Simulation summary

* NiRbCsH4 (I-4m2): PBEsol bulk elastic modulus 14 GPa
* Ga2CaSr2As4 (C2/m): PET-MAD-S 1.6 (machine-learned potential) bulk elastic modulus 45 GPa
* AlPd3 (Pm-3m): WC bulk elastic modulus 191 GPa
* CuPtBa2 (P21/m): PBEsol bulk elastic modulus 31 GPa
* Pd3V (P63/mmc): MACE-MPA-0 (machine-learned potential) bulk elastic modulus 158 GPa; vs experiment: Pd3V (I4/mmm): bulk modulus 180.3 GPa (ultrasonic sound velocities at 10 MHz)
* Al3Co2Ti3 (P-62m): HSE06 bulk elastic modulus 154 GPa
* CoY3O (P4/mbm): PBEsol bulk elastic modulus 96 GPa
* YB6 (Pm-3m): PBEsol bulk elastic modulus 178 GPa; vs experiment: bulk modulus 165.9 GPa (cubic CaB6-type, 300 K, synchrotron X-ray diffraction in diamond anvil cell)
* ZnPtNbLi (F-43m): r²SCAN bulk elastic modulus 162 GPa
* Sn2PtCo2Pd (P3m1): r²SCAN bulk elastic modulus 122 GPa
* LaPtGa2 (Cmcm): PET-MAD-S 1.6 (machine-learned potential) bulk elastic modulus 76 GPa
* Ti3MoCo4 (R-3m): PET-OMat-S (machine-learned potential) bulk elastic modulus 164 GPa